DFT results

DFT-PBE gives AuInMnZr (#99) a DOS within ~0.2 eV of EF of 0.762 states/eV per atom, a mean Fermi speed of 3.407 10⁵ m/s, a DOS spin polarization near EF of -46.20 % and a maximum spin magnetic moment on a single atom of 3.253 μ_B.
vdW-DF-cx gives a neutral Se vacancy in NbSSe (P-6m2) (24-atom cell) (remark: doubtful) a DOS within ~0.4 eV of EF of 0.564 states/eV per atom.
HSE06@PBE gives the (010) surface of Al6As3SbP2 (Cm) (18.1 Å film) a CBM depth below vacuum of 4.19 eV.
DFT-PBEsol gives 3C-SiC (F-43m) a VRH shear modulus G of 185.5 GPa, an E_VRH of 435.5 GPa, a ν (Hill average) of 0.174, an aggregate compressional wave velocity VP of 12.11 km s⁻¹, a polycrystalline transverse sound velocity of 7.609 km s⁻¹ and a Debye temperature ΘD from the average sound velocity of 1143 K. Measurements on SiC (F-43m) find a shear modulus of 192 GPa (zinc blende (3C, beta), quoted earlier experiment), a Young's modulus of 460 GPa (β, single crystal, nanoindentation), a Poisson's ratio of 0.17 (3C, 298 K, isotropic aggregate average from single-crystal elastic constants), a longitudinal speed of sound of 11.2 km/s (cubic) and a Debye temperature of 1200 K (3C). Measurements on SiC (phase not stated) find a transverse speed of sound of 7640 m/s (ceramic, density 3.1 g/cm3, acoustic microscopy pulse echo).
DFT-PBEsol gives ordered Si₀.₇₅Ge₀.₂₅O₂ (#5) a highest zone-center phonon frequency of the computed cell of 1157 1/cm and an enthalpy of mixing ΔH_mix from the P43212 end members SiO₂ and GeO₂ of 6.648 meV/atom.
LAK gives Cl_C (site 1 of 2) in ε-ditungsten carbide (1 in 9) a DOS within ~0.4 eV of EF of 0.502 states/eV per atom.
SevenNet-0 (machine-learned potential) predicts that manganese phosphide (100) (#62) (10.4 Å film) has a surface energy γ of 1.90 J/m^2.
DFT-PBEsol predicts that a neutral F interstitial in TaSiC2 (P63mc) (32-atom cell) has a DOS within ~0.4 eV of EF of 0.328 states/eV per atom.
DFT-HSE06 predicts that Ag_Hg (site 1 of 2) in ordered Hg₀.₅Zn₀.₅S (#156) (1 in 8) (remark: doubtful) has a net spin magnetization integrated over the cell of 0.000 μ_B and a maximum spin magnetic moment on a single atom of 0.000 μ_B.
PET-OMat-S (machine-learned potential) gives lead telluride (110) (#225) (9.0 Å film) a surface energy γ of 0.19 J/m^2.
DFT-PBE gives Ge substituting for Bi in K2AgBi (Cmcm) (25% Ge) an a of 10.61 Å, a b-axis length of 8.419 Å, a c-axis length of 6.459 Å, a ⟨d⟩ from the doped site to its 2 NNs of 2.583 Å and a relative change in mean atomic volume of -2.651 %.
HSEsol gives MnAlO3 (P-1) a computed largest gap near EF of 3.353 eV, a computed HOMO-LUMO energy gap ΔEHL of 3.353 eV and a maximum spin magnetic moment on a single atom of 3.246 μ_B.